Task: estimate the DFT-PBE result for LuAuGe (P63mc, No. 186).
Answer: enthalpy of formation -0.75 eV per atom

Q: What does DFT (LDA) give for hexagonal LiI?
A: The B0 is 19 GPa.
Measurements on LiI (Fm-3m) find a bulk modulus of 16.8 GPa (piston volume).

Task: estimate the DFT-PBE result for zinc-blende GaAs (F-43m).
Answer: volume per atom 23.7 A^3/atom
Experiment gives it a volume of 22.59 Å³/atom (diffraction).

Task: estimate the DFT-PBE result for Co2P (Fm-3m).
Answer: minimum optical phonon frequency ω_min at the Γ point (imaginary modes negative) 295.7 cm^-1

Q: What does MACE-MPA-0+D3(BJ) (machine-learned potential) give for ScInN2 (R3m, No. 160) ((0001) biaxial strain, ε = -0.8%)?
A: The E_strained − E_unstrained is 1.477 meV per atom and the average in-plane stress (σxx + σyy)/2 (tensile > 0) is -1.986 GPa.

Q: What does Tersoff (force field) give for hexagonal-diamond Ge (P63/mmc, No. 194)?
A: The volume per atom is 22.6 A^3/atom.
When Ge (Fd-3m) is measured, the volume is 22.64 Å³/atom (298 K, diffraction).

Q: What does DFT-PBEsol give for epsilon-TiH2 (remark: without LO-TO splitting)?
A: The highest-frequency Γ mode without LO–TO splitting is 1372 cm^-1.

Q: What does DFT-PBEsol give for MgO (Fm-3m) (-1.2% biaxial strain in the (111) plane)?
A: The directionally averaged hole effective mass (harmonic mean) is 0.848 m_0, the G_VRH is 132.3 GPa, the Hill Young's modulus EH is 315.4 GPa, the E_strained − E_unstrained is 3.402 meV per atom and the average in-plane stress (σxx + σyy)/2 (tensile > 0) is -4.911 GPa.
As measured, unstrained MgO (Fm-3m) has a Young's modulus of 310 GPa (ceramic, 298 K). As measured, unstrained MgO (rock salt, Fm-3m) has a shear modulus of 130.3 GPa (single crystal, 300 K, Brillouin light scattering with XRD).

Q: What does DFT-PBE give for defect chalcopyrite CdGa2Te4?
A: The volume per atom is 33.5 A^3/atom.
When it is measured, the volume is 31.32 Å³/atom (diffraction).

Task: estimate the DFT-PBE result for Ta3NbP4 (C2).
Answer: calculated E_gap 0.00 eV

Q: What does DFT-PBEsol give for NaAlSi (P4/nmm, No. 129) (remark: doubtful)?
A: The basal-plane ρe-ph at 300 K is 63.68 micro-ohm cm, the phonon contribution to the c-axis resistivity at 300 K is 1964 micro-ohm cm, the electron-phonon mass enhancement parameter λ is 0.312 and the electron mean free path at 300 K is 7.171 nm.
In the lab, it shows a resistivity of 900 μΩ cm (anti-PbFCl type, tetragonal, single crystal, in the basal plane, 300 K, four-terminal resistivity) and a resistivity of 19700 μΩ cm (tetragonal anti-PbFCl type, along c, 300 K, electrical transport).

Q: What does PET-OMat-S (machine-learned potential) give for AlB2N2P (P3m1) (+1.5% biaxial strain in the (0001) plane)?
A: The volume per atom is 9.9 A^3/atom.

Q: What does PBE+SOC give for Rb (Im-3m, No. 229) (+1.6% biaxial strain in (001), no Poisson relaxation)?
A: The basal-plane resistivity scaling figure of merit (ρ0λ) is 22.80 10⁻¹⁶ Ω m², the ρ0λ along c is 22.94 10⁻¹⁶ Ω m², the E_strained − E_unstrained is 1.704 meV per atom and the average in-plane stress (σxx + σyy)/2 (tensile > 0) is 0.238 GPa.

Task: estimate the SevenNet-0 (machine-learned potential) result for SrAlGeH (P3m1, No. 156) ((0001) biaxial strain, ε = +2%).
Answer: volume per atom 20.3 A^3/atom

Q: What does revPBE give for PtRhCu2 (I-4m2, No. 119)?
A: The magnetic moment is 0.14 μB per atom.

Q: What does DFT (LDA) give for LiF (Fm-3m) (at 12 GPa) (remark: doubtful)?
A: The directionally averaged hole effective mass (harmonic mean) is 2.186 m_0.